Calculated properties

Within HSE06+D3, C18H10Cl2O2S2 (P-1, #2) is found to have a theoretical direct gap E_g,dir of 2.081 eV. Measurements on it find an optical gap of 2.08 eV (295 K, optical spectroscopy).

Ni2LiAs2 (I4/mmm, #139) was studied in LDA, where its formation energy equals -0.34 eV/atom.

Within TM, In3Rh2Ti3 (P-62m, #189) is found to have a formation energy of -0.52 eV/atom.

Within HSE06+D3, C4H20B4Cl2N2O6 (P-1) is found to have a theoretical electronic band gap of 5.41 eV.